First-principles data

r2SCAN gives TaW2MoN4 (P3m1, #156) a density of states N(E) averaged over approximately E_F ± 0.2 eV of 0.307 states/eV per atom.
SevenNet-l3i5 (machine-learned potential) predicts that ordered Al0.5In1.5O3 (Cm, #8) has an E_form of -1.80 eV/atom.
HSE06@PBE predicts that the (010) surface of Cd2SnO4 (Pbam) (14.9 Å film) has a calculated E_gap of 1.93 eV.
SevenNet-l3i5 (machine-learned potential) predicts that MgHf2O5 (Cmcm, #63) has a volume of 13.5 Å3/atom.
PBEsol+D3(BJ) gives a sheet of 2H-SnS2 (P-3m1) (3 layers) a valence band maximum below the vacuum level of 6.66 eV. As measured, SnS2 (P-3m1) has an ionisation energy of 6.54 eV.
HSE06@PBE gives a (11-20) slab of LaYO3 (lanthanum yttriate) (P3m1, #156) (7.6 Å film) a conduction band minimum below the vacuum level of 1.07 eV.
PBE+D3(BJ) gives a freestanding sheet of BiSbSe2Te (R3m, #160) (3 layers) a cleavage energy of 0.45 J m⁻².
PBE gives Cd substituting for Ga in zinc-blende GaSb (F-43m) (25% Cd) a calculated HOMO-LUMO gap of 0.000 eV.
PBE predicts that Cu2WS2Se2 (Fmm2, #42) has a calculated minimum direct band gap of 1.381 eV.
PBE gives N substituting for O (next to 3 Ga) in GaAlO3 (Cm) (8.33% N) a total spin magnetic moment of the cell of 1 μ_B and a maximum local spin moment of 0.927 μ_B.
PBEsol gives CsBa3 (Fm-3m, #225) a volumetric mass density of 3.486 g/cm³, an average nearest-neighbor distance of 4.384 angstrom, an a of 10.12 angstrom, a mean bond length at the Ba site for 8-fold coordination of 4.384 angstrom and a mean bond length at the Cs site for 8-fold coordination of 4.384 angstrom.
MACE-MPA-0 (machine-learned potential) gives Fe3Ag (Pm-3m) a shear sound speed (polycrystalline) of 2.429 km s⁻¹ and a Θ_D (elastic) of 341.8 K.
PET-OMat-S (machine-learned potential) gives MgMn6Al3As3 (P-6m2, #187) a volume of 14.4 Å3/atom.
PBEsol predicts that a freestanding sheet of Sn2Pt2Se5S3 (remark: doubtful) has a conduction band minimum below the vacuum level of 4.71 eV.
PBEsol gives a neutral vacant Sn site in zinc-blende Sn0.5Ge0.5 (32-atom cell, Sn-rich) a ΔE_f of 2.49 eV.
HSE06@PBE gives a freestanding sheet of Bi2Te2Se (R-3m, #166) (1 layer) a valence band maximum below the vacuum level of 5.66 eV.
HSE06@PBE gives the (10-10) surface of Al5GaAs6 (P31m) (6.1 Å film) a conduction band minimum below the vacuum level of 4.28 eV.
GLLB-SC predicts that HfGeSi4N8 (P1) has a CBM effective mass of 0.51 m0.
mBJ predicts that In on the Si site in ordered Ge0.75Si0.25 (P-6m2, #187) (1 in 8) has a calculated largest gap near E_F of 0.461 eV and a calculated HOMO-LUMO gap of 0.000 eV.
revPBE gives CoGa2O4 (cobalt gallate) (Fd-3m, #227) a maximum local spin moment of 2.574 μ_B.
PBE+D3 gives a sheet of Sb4Se3Te3 (C2/m) (1 layer) a calculated minimum direct band gap of 0.959 eV.
LAK gives a (11-20) slab of ordered AlP0.5Sb0.5 (P3m1, #156) (8.2 Å film) a valence band maximum below the vacuum level of 5.29 eV.
PBEsol predicts that a (010) slab of orthorhombic magnesium germanium nitride (10.0 Å film) has a calculated minimum direct band gap of 2.181 eV. Experimentally, MgGeN2 (Pna21) has a band gap of 4.28 eV (film, optical transmittance).
r2SCAN predicts that α-cristobalite-like CO2 (P41212) has an a of 4.027 angstrom and a c of 5.579 angstrom.